Computed values

compound; symmetry; functional; remark; result; experiment
Rb2LiCoF6; Fm-3m, No. 225; r²SCAN; -; "maximum on-site magnetic moment 3.08 Bohr magnetons; spontaneous magnetization 0.00 T; energy by which FM order is favored over the best competing order -2 meV per magnetic atom"; -
MgNi4O8; R-3m; r²SCAN+U; -; "maximum on-site magnetic moment 1.70 Bohr magnetons; spontaneous magnetization 0.00 T; energy by which FM order is favored over the best competing order -5 meV per magnetic atom"; -
Li2RuNbO6; R3; r²SCAN; -; "maximum on-site magnetic moment 1.44 Bohr magnetons; spontaneous magnetization 0.00 T; energy by which FM order is favored over the best competing order -48 meV per magnetic atom"; -
K2MnCl4; I4/mmm, No. 139; r²SCAN+U+rVV10; -; "maximum on-site magnetic moment 4.43 Bohr magnetons; spontaneous magnetization 0.00 T; energy by which FM order is favored over the best competing order -38 meV per magnetic atom"; -
calcite-type VBO3; -; r²SCAN+U+rVV10; -; "maximum on-site magnetic moment 1.60 Bohr magnetons; spontaneous magnetization 0.52 T; energy by which FM order is favored over the best competing order 7 meV per magnetic atom"; net moment 0.362 μB/atom (from static magnetisation)
Ni3TeO6-type Mn2ScSbO6; -; r²SCAN+rVV10; -; "maximum on-site magnetic moment 4.10 Bohr magnetons; spontaneous magnetization 0.00 T; energy by which FM order is favored over the best competing order -32 meV per magnetic atom"; ordered moment 4.62 μB (for Mn, 4 K, neutron powder diffraction)
CoFeVO4; Imma, No. 74; r²SCAN; the magnetic order is undecided; "maximum on-site magnetic moment 3.77 Bohr magnetons; spontaneous magnetization 0.00 T; magnitude of the spin polarization at the Fermi level 100 %; energy by which FM order is favored over the best competing order -134 meV per magnetic atom"; -
Ruddlesden-Popper Sr3Fe2O6; -; r²SCAN+U+rVV10; -; "maximum on-site magnetic moment 3.72 Bohr magnetons; spontaneous magnetization 0.00 T; energy by which FM order is favored over the best competing order -209 meV per magnetic atom"; -
Na3TiCl6; P21/c, No. 14; r²SCAN+U+rVV10; the magnetic order is undecided; "maximum on-site magnetic moment 0.84 Bohr magnetons; spontaneous magnetization 0.05 T; energy by which FM order is favored over the best competing order 0.0 meV per magnetic atom"; -
Ni3Se2S; Cm, No. 8; r²SCAN; -; "maximum on-site magnetic moment 0.58 Bohr magnetons; spontaneous magnetization 0.00 T; magnitude of the spin polarization at the Fermi level 0.0 %; energy by which FM order is favored over the best competing order -6 meV per magnetic atom"; -
LiCoFeF6; P312, No. 149; r²SCAN+U; -; "maximum on-site magnetic moment 4.09 Bohr magnetons; spontaneous magnetization 0.76 T; energy by which FM order is favored over the best competing order -12 meV per magnetic atom"; -
Cr3GaN; P-4m2, No. 115; r²SCAN; -; "maximum on-site magnetic moment 2.43 Bohr magnetons; spontaneous magnetization 0.00 T; magnitude of the spin polarization at the Fermi level 0.0 %; energy by which FM order is favored over the best competing order -235.5 meV per magnetic atom"; -
YTiGe; I4/mmm; r²SCAN; -; "maximum on-site magnetic moment 0.99 Bohr magnetons; spontaneous magnetization 0.34 T; magnitude of the spin polarization at the Fermi level 42 %; energy by which FM order is favored over the best competing order 88 meV per magnetic atom"; -
ordered NiSe1.5S0.5; R-3, No. 148; r²SCAN+rVV10; -; "maximum on-site magnetic moment 1.25 Bohr magnetons; spontaneous magnetization 0.00 T; energy by which FM order is favored over the best competing order -115 meV per magnetic atom"; -
MnFe2TcO6; R3, No. 146; r²SCAN+U; -; "maximum on-site magnetic moment 4.19 Bohr magnetons; spontaneous magnetization 1.92 T"; -
Li2MnF6; R32, No. 155; r²SCAN; the magnetic order is undecided; "maximum on-site magnetic moment 2.42 Bohr magnetons; spontaneous magnetization 0.04 T; energy by which FM order is favored over the best competing order 0.0 meV per magnetic atom"; -
Rh2MnAl; Fm-3m, No. 225; r²SCAN; -; "maximum on-site magnetic moment 3.88 Bohr magnetons; spontaneous magnetization 0.00 T; magnitude of the spin polarization at the Fermi level 0.0 %; energy by which FM order is favored over the best competing order -20 meV per magnetic atom"; -
SrNi2PtO6; C2, No. 5; r²SCAN; -; "maximum on-site magnetic moment 1.61 Bohr magnetons; spontaneous magnetization 0.00 T; energy by which FM order is favored over the best competing order -3 meV per magnetic atom"; -
LiCo2O3; C2/m, No. 12; HSE06; -; "maximum on-site magnetic moment 2.58 Bohr magnetons; spontaneous magnetization 0.00 T; energy by which FM order is favored over the best competing order -20 meV per magnetic atom"; -
Han purple (BaCuSi2O6); I4/mmm, No. 139; r²SCAN+rVV10; -; "maximum on-site magnetic moment 0.68 Bohr magnetons; spontaneous magnetization 0.00 T; energy by which FM order is favored over the best competing order -7 meV per magnetic atom"; -
EuFe2As2; I4/mmm, No. 139; r²SCAN; -; "maximum on-site magnetic moment 6.83 Bohr magnetons; spontaneous magnetization 0.00 T; magnitude of the spin polarization at the Fermi level 0.0 %; energy by which FM order is favored over the best competing order -59 meV per magnetic atom"; "ordered moment 6.8 μB (for Eu, in the orthorhombic phase that it takes on cooling); EuFe2As2 (Fmmm): saturation moment per atom 1.4 μB (in a saturating field, along c, 2 K, SQUID magnetometry)"
NiMnF8; Imm2, No. 44; r²SCAN; -; "maximum on-site magnetic moment 2.25 Bohr magnetons; spontaneous magnetization 0.00 T; energy by which FM order is favored over the best competing order -1 meV per magnetic atom"; -
Gd2Mn7Bi9; P-3m1, No. 164; r²SCAN+rVV10; the magnetic order is undecided; "maximum on-site magnetic moment 7.09 Bohr magnetons; spontaneous magnetization 1.05 T; magnitude of the spin polarization at the Fermi level 31 %; energy by which FM order is favored over the best competing order 1 meV per magnetic atom"; -
NaMnF4; I41md, No. 109; r²SCAN+U; -; "maximum on-site magnetic moment 3.27 Bohr magnetons; spontaneous magnetization 0.60 T; energy by which FM order is favored over the best competing order 3 meV per magnetic atom"; NaMnF4 (P21/c): ordered moment 3.52 μB (for Mn, neutron diffraction)
LiSc6Mg; P-6m2, No. 187; PBE; -; "maximum on-site magnetic moment 0.31 Bohr magnetons; spontaneous magnetization 0.00 T; magnitude of the spin polarization at the Fermi level 0.0 %; energy by which FM order is favored over the best competing order -1 meV per magnetic atom"; -
VFe4Al8; I4/mmm, No. 139; r²SCAN; -; "maximum on-site magnetic moment 2.39 Bohr magnetons; spontaneous magnetization 0.30 T; magnitude of the spin polarization at the Fermi level 29 %; energy by which FM order is favored over the best competing order -101 meV per magnetic atom"; -
CrSeCl; R3m; r²SCAN; -; "maximum on-site magnetic moment 2.97 Bohr magnetons; spontaneous magnetization 0.00 T; energy by which FM order is favored over the best competing order -2 meV per magnetic atom"; -
KMnFeS3; C2221, No. 20; r²SCAN; -; "maximum on-site magnetic moment 3.54 Bohr magnetons; spontaneous magnetization 0.00 T; energy by which FM order is favored over the best competing order -573 meV per magnetic atom"; -
Na4Cr3F12; P42/n; r²SCAN+U; the magnetic order is undecided; "maximum on-site magnetic moment 3.10 Bohr magnetons; spontaneous magnetization 0.49 T; energy by which FM order is favored over the best competing order 0.0 meV per magnetic atom"; -
Fe10Co2P5; C2/m; r²SCAN; -; "maximum on-site magnetic moment 2.49 Bohr magnetons; spontaneous magnetization 0.00 T; magnitude of the spin polarization at the Fermi level 0.0 %; energy by which FM order is favored over the best competing order -7 meV per magnetic atom"; -
Ce2Ir6Zn11; R-3m; PBE; -; "maximum on-site magnetic moment 0.43 Bohr magnetons; spontaneous magnetization 0.03 T; magnitude of the spin polarization at the Fermi level 33 %; energy by which FM order is favored over the best competing order 1 meV per magnetic atom"; -
Li2CrTiO4; Imma, No. 74; r²SCAN; -; "maximum on-site magnetic moment 2.28 Bohr magnetons; spontaneous magnetization 0.33 T; magnitude of the spin polarization at the Fermi level 100 %; energy by which FM order is favored over the best competing order 25.4 meV per magnetic atom"; -